Computed values

| formula | symmetry | method | remark | ω_max(Γ) [1/cm] | experiment |
|---|---|---|---|---|---|
| hexagonal zinc telluride | P6_3mc, no. 186 | SevenNet-0 (machine-learned potential) | without LO-TO splitting | 156 | ZnTe (zinc blende, F-43m): highest zone-centre phonon = 177 cm⁻¹ (single crystal, 300 K, off-resonance Raman) |